DFT results

K3ZrNb2O9 in P-3m1, neutral K vacancy (VK) (site 1 of 2), 30 atoms per supercell by EV93 -> density of states N(E) averaged over approximately EF ± 0.4 eV 0.505 states/eV per atom
α-tellurium(IV) oxide(1 0 1) surface in P4_12_12, 4.1 Å thick layer by HSE06 -> ionization potential (IP) 6.52 eV
Sc10Ga3Sb3 in P-62m by r²SCAN -> density of states N(E) averaged over approximately EF ± 0.4 eV 0.683 states/eV per atom
RhB (rhodium monoboride) in P6_3/mmc, (10-10) slab, 11.6 Å thick layer by r2SCAN+rVV10 -> workfunction 4.45 eV
CsHgBrI2(1 0 0) surface in P2_1/m, 7.8 Å thick layer by MACE-MPA-0 (machine-learned potential) -> surface energy 0.06 J/m^2
Ga3AlAs4 in P3m1, neutral Ga vacancy (site 1 of 6), 48-atom cell, from the pure elements by PET-OMat-S+D3(BJ) (machine-learned potential) -> E_form 3.10 eV
Au (gold) in Fm-3m by PET-OMat-S (machine-learned potential) -> volume per atom 17.9 Å³/atom [measured: volume 16.96 Å³/atom (diffraction)]
Mg4LaZn8 in C2/m, neutral Zn vacancy (site 2 of 4), 26-atom cell by vdW-DF2 -> density of states N(E) averaged over approximately EF ± 0.4 eV 0.376 states/eV per atom
Zr3TiN4 in I4/mmm, P substituting for N (next to 1 Ti and 5 Zr), 1 in 16 by r²SCAN -> substitution energy E_sub 3.63 eV
YRh4Ga2Al(10-10) surface in R-3m, 3.7 Å thick layer by HSE06 -> calculated band gap 0.00 eV
Nb2VCr in C2 by PET-OMat-S (machine-learned potential) (remark: doubtful) -> ΘD (elastic) 214.7 K
ordered In0.75Ga0.25P0.25Sb0.75 in R3m, neutral Sb vacancy (VSb) (next to 1 Ga and 3 In), 32 atoms per supercell by PBEsol -> density of states N(E) averaged over approximately EF ± 0.4 eV 0.177 states/eV per atom
Ag8Ga(1 0 0) surface in I4/mmm, 8.5 Å thick layer by r²SCAN -> surface energy 1.05 J/m^2
Ba2AuO2I in R-3m by rev-vdW-DF2 -> electron band mass 0.62 m_e
Hf3TiIn(0 0 1) surface in Cmcm, 8.7 Å thick layer by r2SCAN+SOC -> density of states N(E) averaged over approximately EF ± 0.2 eV 1.062 states/eV per atom
Ba2PN3 in P-1, (001) surface, 18.8 Å film by HISS+SOC -> calculated minimum direct band gap 3.300 eV
Ta2MoN3(11-20) surface in P-6m2, 5.8 Å thick layer by PBEsol -> surface energy 2.82 J/m^2
BeCd2SeTe2(1 0 0) surface in I-4m2, 4.2 Å thick layer by PBEsol -> surface energy 0.29 J/m^2
Sc2AgAuAl2 in P3 by r2SCAN+D3(BJ)-ATM -> formation energy from the elements -0.62 eV atom⁻¹
Ti3In2 in R-3m, (10-11) surface, 3.9 Å film by PBEsol -> calculated band gap 0.00 eV
Mo2P3 in P-6m2 by v2-sregTM -> density of states N(E) averaged over approximately EF ± 0.4 eV 0.215 states/eV per atom
Mn4Fe3RuNi4Ga4 in P-43m by PBEsol+DMFT -> calculated band gap 0.00 eV
Ir3B2 in Fdd2 by LDA -> density of states N(E) averaged over approximately EF ± 0.4 eV 0.585 states/eV per atom
ordered GeSe0.25Te0.125S0.625 in Cm by LDA (remark: doubtful: it includes the strain energy of another functional's geometry) -> mixing energy relative to Ge4SeTe3 and Ge4SeS3 in the Pm structure 26.52 meV/atom
Y8GaTe4S3 in R-3m, neutral N interstitial (N_i), 32-atom simulation cell, with respect to the elemental phases by r²SCAN -> E_form -1.06 eV
NiAgCu12Ge2 in Imm2 by SevenNet-l3i5 (machine-learned potential) -> G_Hill 35.59 GPa, polycrystalline Young's modulus (Hill) 98.69 GPa, Γ-point frequency of the computational cell's topmost phonon branch 241.7 cm^-1, mixing energy relative to AgCu6Ge and NiCu6Ge in the P-6m2 structure -0.055 meV/atom, νH 0.387, longitudinal wave speed cL in a polycrystal 4.653 km/s
Ba2NiO4 in Fmmm by PBEsol+DMFT -> calculated band gap 0.00 eV
Ga4Al2As5P in C222 by HSE06 (remark: doubtful: it includes the strain energy of another functional's geometry) -> mixing energy relative to Ga2AlP3 and Ga2AlAs3 in the I-4m2 structure 6.669 meV/atom
Sc4SbTe3 in Cmmm, neutral Sc vacancy (VSc) (next to 1 Sb and 5 Te), 32-atom simulation cell, with respect to the elemental phases by PET-OMat-S (machine-learned potential) -> E_form 0.21 eV
Ga2Al4N3P3 in P3m1, neutral Ga vacancy (3-fold site), 48-atom cell, from the pure elements by r2SCAN+D3(BJ) (remark: doubtful) -> E_form 4.67 eV
Ti3Mo2 in R-3m by r2SCAN+SOC -> calculated band gap 0.00 eV
ordered In0.75Ga0.25Se0.75S0.25 in Cm by MS1 -> calculated band gap 0.70 eV